formula & symmetry & system & functional & remark & result & experiment \\
\hline
chromium tetraboride & #71 & (110) face, 7.2 Å slab & LDA & doubtful & density of states within about 0.2 eV of the Fermi energy 0.383 states/eV per atom & - \\
CuAl2-type Zr$_2$Fe & - & (101) face, 10.4 Å slab & LDA & - & electron work function 4.0 eV & - \\
InAl$_3$O$_6$ & #146 & - & r2SCAN & doubtful: it includes the strain energy of another functional's geometry & E$_{form}$ -2.9 eV atom⁻¹ & - \\
rutile SnO2 & P42/mnm & (100) surface, 7.1 Å film & r2SCAN & - & ionization energy 8.3 eV & SnO2 (P42/mnm): ionisation energy 7.9 eV \\
distrontium titanate & #71 & neutral V$_{Sr}$ defect, -0.75% biaxial (100) strain, 35-atom supercell, elemental reference states & WC & doubtful: it includes the strain energy of another functional's geometry & defect formation energy 8.4 eV & - \\
IrWO$_5$ & #38 & - & PBEsol & - & density of states within about 0.4 eV of the Fermi energy 0.300 states/eV per atom & - \\
rhombohedral tetraaluminium tricarbide & - & P$_{C}$ defect (5-fold site), 1 out of 12 & rSCAN & doubtful: it includes the strain energy of another functional's geometry & substitution energy E$_{sub}$ 2.1 eV & - \\
PdAu & #166 & neutral O$_{i}$ defect, biaxial ε$_∥$ = +1% in (0001) ({111} in cubic indices), 32 atoms/cell, Au-rich chemical potentials & PBEsol & doubtful & defect formation energy 1.0 eV & - \\
SbNbSe4 & P2/m & - & PBE+D3(BJ) & - & mean interlayer spacing ⟨d⟩ 5.805 Å & - \\
W$_2$MoSi$_6$ & #12 & (100) face, 17.6 Å slab & PBEsol & - & average nearest-neighbor distance 2.531 Å; slab thickness between the outermost nuclei 17.13 Å; minimum atomic pair distance r$_{min}$ 2.357 Å & - \\
zinc-blende InAs & F-43m & - & PET-OMat-S (machine-learned potential) & - & shear modulus (VRH average) 26.13 GPa; Hill Young's modulus E$_H$ 66.55 GPa; C11 72.17 GPa; C12 37.38 GPa; C44 34.33 GPa; Poisson's ratio from the Hill-averaged bulk and shear moduli 0.274 & shear modulus 29.5 GPa (isotropic average of measured elastic constants), Young's modulus 74 GPa, C11 83.3 GPa (single crystal, 300 K), C12 46.4 GPa (cubic), C44 39.5 GPa (293 K), Poisson's ratio 0.3 \\
WIr3O8 & Cmmm & P substituting for O (site 1 of 3), 1 in 16 & vdW-DF-cx & - & substitution energy E$_{sub}$ 2.3 eV & - \\
Hg$_2$Mg$_5$ZnS$_4$Te$_4$ & #1 & - & PBEsol & - & mean interatomic distance between magnesium and its 4 nearest neighbouring atoms 2.618 Å & - \\
magnesium monoxide & - & (001) face, 8.5 Å slab & HSE06@PBE & - & calculated minimum vertical band gap 5.077 eV & bulk MgO (Fm-3m): band gap 7.8 eV \\
Sn2ZrPtS4Se4 & - & neutral Sn-on-Se antisite (next to 2 Sn and 1 Zr) in a sheet, 36-atom cell, from the pure elements & r2SCAN & - & defect formation energy 2.4 eV & - \\
niobium diarsenide & #12 & (100) face, 16.2 Å slab & LDA & - & electron work function 4.9 eV & - \\